First-principles data

| formula | symmetry | method | average volume per atom [Å3/atom] | measured |
|---|---|---|---|---|
| GdIn$_{3}$ | Pm$\bar{3}$m, #221 | r2SCAN | 24.8 | - |
| LuCo$_{3}$ | R$\bar{3}$m, #166 | PBE+D3 | 13.6 | - |
| Cs2HgSe2 | Pbam | B3LYP | 46.1 | volume = 39.83 Å³/atom (100 K, diffraction) |
| Cs$_{2}$AgVS$_{4}$ | Fddd, #70 | LAK | 32.3 | volume = 30.87 Å³/atom (diffraction) |
| Ni2B | I4/mcm | PET-OMat (a learned potential that was trained on PBE), at its own relaxed structure and not DFT's | 8.7 | volume = 8.82 Å³/atom (diffraction) |
| InSb-I | - | HSE06 | 35.1 | volume = 33.98 Å³/atom (diffraction) |
| ε-Cu$_{3}$Sn | Cmcm, #63 | PBE0 | 14.3 | volume = 14.29 Å³/atom (293 K, diffraction) |
| hexagonal PtPb | - | PET-MAD (a learned potential that was trained on r2SCAN), at its own relaxed structure and not DFT's | 22.5 | volume = 21.49 Å³/atom (diffraction) |